First-principles data

When 2H-Ag is calculated with SevenNet-l3i5 (machine-learned potential), the volume per atom is 18 A^3/atom. Measurements on it find a volume of 17.81 Å³/atom (diffraction).